First-principles data

Formula & Space group & System & experiment & Theory & Remark & Result \\
\hline
Ba & Im-3m & - & Poisson's ratio = 0.28 (bcc, polycrystal, derived from measured elastic moduli) & DFT (LDA) & - & ν$_H$ 0.233 \\
rhombohedral Al4C3 & R-3m & at 15 GPa & Al4C3 (R-3m) at ambient pressure: band gap = 2.0 eV (approximate value) & DFT-PBE & - & calculated bandgap energy 1.29 eV \\
B3 BeS & - & - & - & DFT-PBEsol & - & ν$_H$ 0.222; longitudinal wave speed c$_L$ in a polycrystal 8.768 km/s; transverse sound velocity v$_t$ of the polycrystalline aggregate 5.240 km/s; θ$_D$^el 713.3 K \\
3R-CuAlO$_2$ & - & +0.5% (0001) biaxial strain & - & DFT-PBEsol & - & elastic strain energy 0.322 meV atom⁻¹ \\
hexagonal LiPd & P-6m2 & - & - & PET-OMat-S (machine-learned potential) & - & lowest q = 0 optical phonon frequency ν$_{opt}$ (minus sign if imaginary) 175.7 cm-1 \\
NiAs-type VP & - & - & - & DFT (r2SCAN) & - & basal-plane ρ$_e$-ph at 300 K 35.76 μΩ·cm; phonon-limited resistivity along the c axis at 300 K 21.57 μΩ·cm; electron mean free path at 300 K 5.442 nm \\
tetragonal YGaN$_2$ & P-4m2 & at p = 7.5 GPa & - & DFT (r2SCAN) & - & relative change in volume ΔV/V$_0$ -4.766 % \\
rock-salt CaTe & Fm-3m & -3% biaxial strain in the (111) plane, other dimensions held & - & PBE+rVV10L & - & elastic strain energy 17.46 meV atom⁻¹; mean in-plane stress (negative in compression) -3.093 GPa \\
hexagonal Mg$_5$Cd & P-62m & - & - & DFT-PBEsol & - & average DOS within approximately ±0.4 eV of the Fermi level 0.341 states/eV per atom; highest Γ-point phonon frequency of the simulation cell 255.4 cm-1; mixing energy relative to Cd and Mg in the P63/mmc structure -48.10 meV atom⁻¹ \\
rhombohedral ScInN$_2$ & R-3m & - & - & PET-OMAD-S (machine-learned potential) & - & volume per atom 11.8 Å^3/atom \\
cubic VFeSb & F-43m & at p = 4 GPa & - & DFT-PBEsol & - & calculated direct band gap 1.015 eV \\
SrMg3O4 & Pm-3m & - & - & DFT-PBE & - & volume per atom 12.4 Å^3/atom \\
zincblende AlAs & F-43m & -0.8% axial strain in the [001] direction & - & PBE+D3 & - & elastic strain energy 0.328 meV atom⁻¹; uniaxial stress (tension positive) -0.562 GPa \\
rocksalt RbF & Fm-3m & at p = 3 GPa & RbF (Fm-3m) at ambient pressure: volume = 22.43 Å³/atom (diffraction) & rSCAN & - & volume per atom 20.5 Å^3/atom \\
wurtzite GaN & - & -2.25% (0001) biaxial strain & unstrained GaN (P63mc): volume = 11.52 Å³/atom (diffraction) & DFT-PBEsol & - & volume per atom 11.0 Å^3/atom \\
PdAgSn2 & P-3m1 & - & - & DFT (LDA) & doubtful: it includes the strain energy of another functional's geometry & E$_f$ -0.25 eV atom⁻¹ \\
hexagonal ZrTiN$_2$ & P-6m2 & - & - & DFT-PBE & - & average DOS within approximately ±0.2 eV of the Fermi level 0.273 states/eV per atom; Fermi velocity averaged over the Fermi surface 4.250 10⁵ m/s \\
trigonal NbWCN & P3m1 & - & - & DFT (r2SCAN) & - & volume per atom 10.7 Å^3/atom \\
anti-CdCl2-type Cs$_2$O & R-3m & at p = 1.5 GPa & Cs2O (R-3m) at ambient pressure: a = 4.256, c = 18.99 Å (X-ray powder diffraction); Cs2O (anti-CdCl2 type, R-3m) at ambient pressure: density = 4.6 g/cm³ (powder, directly observed, not X-ray density) & DFT-PBEsol & - & lattice parameter along the a axis 4.035 angstrom; c 18.96 angstrom; density 5.252 g/cm³; ⟨d$_{NN}$⟩ 2.780 angstrom; shortest Cs–X distance (X in the first shell) 2.780 angstrom; maximum distance from Cs to its first-shell neighbors 2.780 angstrom \\
AlBNP & P3m1 & - & - & PBEsol on HSE06 bands with spin–orbit coupling & - & basal-plane hole mobility at 300 K 254.1 cm²/(V s); 300 K hole mobility along the crystallographic c axis 46.95 cm²/(V s); longitudinal hole mobility μ$_h$ (along the stress, T = 300 K) 254.1 cm²/(V s); average μ$_h$ normal to the stress axis at 300 K 150.5 cm²/(V s) \\
rhombohedral Ga$_3$AlAs$_4$ & R3m & - & - & DFT-PBEsol & - & lattice parameter along the a axis 4.008 angstrom; c 39.25 angstrom; density 4.889 g/cm³; ⟨d$_{NN}$⟩ 2.452 angstrom \\
NbWC & Pmn21 & on the lattice of VWC & - & PW91 & - & average DOS within approximately ±0.2 eV of the Fermi level 0.379 states/eV per atom \\
B2 YZn & Pm-3m & - & band gap = 0 eV (a metal, no gap) & BLYP & - & calculated bandgap energy 0.00 eV \\
tetragonal Ti$_3$NbCN$_3$ & P4mm & - & - & DFT-PBEsol & - & average DOS within approximately ±0.2 eV of the Fermi level 0.376 states/eV per atom; Voigt–Reuss–Hill shear modulus 196.8 GPa; isotropic Young's modulus in the Voigt–Reuss–Hill (VRH) scheme 484.8 GPa; elastic stiffness coefficient c$_{11}$ 538.8 GPa; elastic stiffness coefficient c$_{12}$ 242.1 GPa; elastic stiffness coefficient c$_{13}$ 116.0 GPa \\